PBEsol run on Pd8Cu (space group I4/mmm) finished: atomic volume = 14.2 Å3/atom
HSE06+D3 run on 3R-MoS2 (space group R3m) finished: atomic volume = 17.6 Å3/atom; vs observed: volume = 17.73 Å³/atom (diffraction)
r²SCAN+D3(BJ) run on tantalum diselenide (TaSe2) (space group R-3m) finished: atomic volume = 22.2 Å3/atom; vs observed: TaSe2 (P63/mmc): volume = 21.58 Å³/atom (diffraction)
r²SCAN run on NaCs2NF6 (space group Fm-3m), external pressure of 6 GPa finished: atomic volume = 14.1 Å3/atom
PBEsol run on Co3Ag7 (space group C2/m) finished: atomic volume = 14.9 Å3/atom
r²SCAN+D3(BJ) run on ordered WSe1.25Te0.75 (space group P3m1), (0001) biaxial strain, ε = +1% finished: atomic volume = 22.6 Å3/atom
PET-MAD-S 1.6 (machine-learned potential) run on In3Ba (space group Pm-3m) finished: atomic volume = 31.1 Å3/atom
r²SCAN run on In2BaO4 (space group P21/m), (100) biaxial strain, ε = -1.6% finished: atomic volume = 15.5 Å3/atom; vs observed: unstrained In2BaO4 (P21/c): volume = 14.68 Å³/atom (diffraction)
WC run on SrCF (space group C2/m), (001) biaxial strain, ε = -1.5% finished: atomic volume = 16.9 Å3/atom
r²SCAN+D3(BJ) run on C12H12Cl4N2Pd (space group P-1) finished: atomic volume = 11.4 Å3/atom; vs observed: volume = 11.74 Å³/atom (193 K, diffraction)
HISS run on ordered LaGe0.25Si0.75 (space group Pmm2), (001) biaxial strain, ε = +0.75% finished: atomic volume = 26.3 Å3/atom
optPBE-vdW run on NCl (space group P-1) finished: atomic volume = 24.7 Å3/atom
PET-MAD-S 1.6 (machine-learned potential) run on Ag4CaBi2 (space group C2/m) finished: atomic volume = 23.4 Å3/atom
rev-vdW-DF2 run on ordered WSe1.5Te0.5 (space group P-6m2) finished: atomic volume = 21.8 Å3/atom
LDA run on Ni3Pd3Fe2 (space group Pmmm), (001) biaxial strain, ε = -2% finished: atomic volume = 11.8 Å3/atom
PET-OMat-S (machine-learned potential) run on Ca2Mg3Cu2 (space group C2/m) finished: atomic volume = 22.9 Å3/atom
MACE-MPA-0 (machine-learned potential) run on Fe3U2Ge (space group P63/mmc) finished: atomic volume = 14.9 Å3/atom
PET-OMat-S (machine-learned potential) run on SnCu5 (space group Cmmm) finished: atomic volume = 13.6 Å3/atom
HSE06 run on Ti2Nb4Mo8AlAg (space group C2/m), +1.6% uniaxial strain along [100] finished: atomic volume = 16.1 Å3/atom
r²SCAN run on TaTiCrC3 (space group Imm2) finished: atomic volume = 10.3 Å3/atom
MEAM (force field) run on cubic titanium carbide finished: atomic volume = 10.8 Å3/atom; vs observed: volume = 10.13 Å³/atom (diffraction)
PBEsol run on InLu3C (space group Pm-3m), (110) biaxial strain, ε = -0.8% finished: atomic volume = 20.8 Å3/atom
PET-MAD-S 1.6 (machine-learned potential) run on hexagonal tungsten disilicide (space group P6222), -1.6% uniaxial strain parallel to [1-100] finished: atomic volume = 13.1 Å3/atom; vs observed: unstrained WSi2 (I4/mmm): volume = 13.48 Å³/atom (diffraction)
PBEsol run on SnRuLa3 (space group Pm-3m) finished: atomic volume = 30.9 Å3/atom